MgCd2ZnO4 [Cm]; MACE-MPA-0+D3(BJ) (machine-learned potential); average volume per atom 14.2 Å^3/atom
triclinic cupric tungstate [P-1]; CHGNet 0.3.0+D3(BJ) (machine-learned potential); average volume per atom 11.3 Å^3/atom [observed: volume 11.10 Å³/atom (diffraction)]
trigonal ReW2O9 [P-3m1]; PBE; average volume per atom 13.9 Å^3/atom
tetragonal Ba2TaSnO6 [P4/mmm], (001) in-plane biaxial strain of +1.2%; PBEsol; average volume per atom 14.7 Å^3/atom
Ba2FeNbO6 [P4/mmm]; PBEsol (remark: not the ground state); average volume per atom 13.2 Å^3/atom
GaAs [P63/mmc]; r2SCAN; average volume per atom 19.2 Å^3/atom [observed: GaAs (F-43m): volume 22.59 Å³/atom (diffraction)]
tetragonal indium orthoniobate [P-4m2]; PBEsol; average volume per atom 11.2 Å^3/atom [observed: InNbO4 (P2/c): volume 11.96 Å³/atom (diffraction)]
NdNi2Si [P63/mmc]; PBE; average volume per atom 15.6 Å^3/atom
orthorhombic InAlAsSb [Pmm2]; PBE+D3; average volume per atom 29.2 Å^3/atom
trigonal Mo2S3Se [P3m1]; GFN1-xTB (tight binding) (remark: doubtful: it relaxed to a cell whose proportions differ from the given one's by over 8%); average volume per atom 18.5 Å^3/atom
orthorhombic MgSnSiO5 [Amm2], uniaxial strain ε = +1.6% along [001]; rigid-ion Morse (force field); average volume per atom 11.4 Å^3/atom
MgZn2O3 [P3m1]; MACE-MPA-0 (machine-learned potential); average volume per atom 12.4 Å^3/atom
tetragonal Hf4ZrN5 [I4/mmm], (001) in-plane biaxial strain of +2%; PBEsol; average volume per atom 11.8 Å^3/atom
tetragonal Sr3Sn2Te7 [I4/mmm], under 2 GPa pressure; MACE-MPA-0 (machine-learned potential); average volume per atom 35.0 Å^3/atom
hexagonal ZrMoS4 [P-6m2], uniaxial strain ε = -1.5% along [11-20]; GFN1-xTB (tight binding); average volume per atom 19.3 Å^3/atom
LiScS2 [R-3m]; PBE+D3(BJ)-ATM; average volume per atom 17.1 Å^3/atom
tetragonal NaSr2LaTi4O12 [P-42m], (001) in-plane biaxial strain of +1.6%; r2SCAN+D3(BJ); average volume per atom 11.9 Å^3/atom
tetragonal AgLi3H8N4 [I-4], (001) in-plane biaxial strain of -1.5%; MACE-MPA-0+D3(BJ) (machine-learned potential); average volume per atom 8.5 Å^3/atom
hexagonal bismuth monotelluride [P6_3/mmc], NiAs-type before relaxation; PBE+D3(BJ); average volume per atom 31.9 Å^3/atom [observed: BiTe (P-3m1): volume 33.94 Å³/atom (diffraction)]
orthorhombic CoMn3B2 [Fmm2]; PBE; average volume per atom 8.8 Å^3/atom
chalcopyrite ZnSnP2 [I-42d]; r2SCAN; average volume per atom 22.6 Å^3/atom
trigonal Al3P2As [P3m1], (0001) in-plane biaxial strain of -0.8%; PW91; average volume per atom 21.4 Å^3/atom
proustite (silver orthothioarsenite); SevenNet-0 (machine-learned potential) (remark: doubtful: it relaxed to a cell whose proportions differ from the given one's by over 8%); average volume per atom 23.1 Å^3/atom [observed: volume 21.03 Å³/atom (300 K, diffraction)]
trigonal Nb2Ti3W3N8 [P3m1], (0001) in-plane biaxial strain of +3%; PBEsol; average volume per atom 10.5 Å^3/atom
La2Si2O7 [P21/m], +1% biaxial strain in the (001) plane; PET-OMat-S (machine-learned potential); average volume per atom 15.3 Å^3/atom [observed: unstrained La2Si2O7 (P-1): volume 13.17 Å³/atom (diffraction)]
Pb3ZrTi2O9 [P4/mmm]; MACE-MPA-0+D3(BJ) (machine-learned potential); average volume per atom 13.1 Å^3/atom
trigonal PbSi2CGe2 [P3m1]; PET-OMAD-S (machine-learned potential); average volume per atom 18.2 Å^3/atom
tetragonal Li2Cu4BiAsO8 [P4mm]; SevenNet-0 (machine-learned potential); average volume per atom 12.4 Å^3/atom
CsI [Fm-3m], +1% biaxial strain in the (111) plane; PBEsol; average volume per atom 55.9 Å^3/atom [observed: unstrained CsI (Pm-3m): volume 47.62 Å³/atom (diffraction)]
hexagonal Ca3TiCAs2 [P-6m2], under 2 GPa pressure; PBE (remark: not the ground state); average volume per atom 22.4 Å^3/atom
monoclinic CoPdGeSi [P2_1]; PET-OMat-S (machine-learned potential); average volume per atom 13.8 Å^3/atom
trigonal YSc2N3 [P-3m1], uniaxial strain ε = -2% along [0001]; PBE; average volume per atom 12.4 Å^3/atom